{"compound": "C14H13NO6", "space_group": "P-1", "method": "DFT-HSE06", "theoretical least direct gap [eV]": 2.48, "theoretical band gap with spin-orbit coupling [eV]": 2.45}
{"compound": "TlDyIn2Cl6", "space_group": "R3", "method": "r2SCAN+rVV10", "remark": "4f levels left out", "theoretical least direct gap [eV]": 3.37, "theoretical band gap with spin-orbit coupling [eV]": 3.10, "theoretical least direct gap with spin-orbit coupling [eV]": 3.21}
{"compound": "molybdic anhydride", "space_group": "Pna2_1", "method": "GW (G₀W₀@r2SCAN)", "theoretical least direct gap [eV]": 3.43, "quasiparticle weight at valence top": 0.72, "quasiparticle weight at conduction bottom": 0.77, "theoretical band gap with spin-orbit coupling [eV]": 3.36, "theoretical least direct gap with spin-orbit coupling [eV]": 3.41, "experimental value": "MoO3 (orthorhombic alpha-MoO3, Pnma): smallest direct gap 3.2 eV (nanostructure, diffuse reflectance spectroscopy), band gap 3.2 eV"}
{"compound": "Ba3Sb2O6", "space_group": "C2/m", "method": "DFT-HSE06", "theoretical least direct gap [eV]": 2.04, "theoretical band gap with spin-orbit coupling [eV]": 2.04, "theoretical least direct gap with spin-orbit coupling [eV]": 2.04}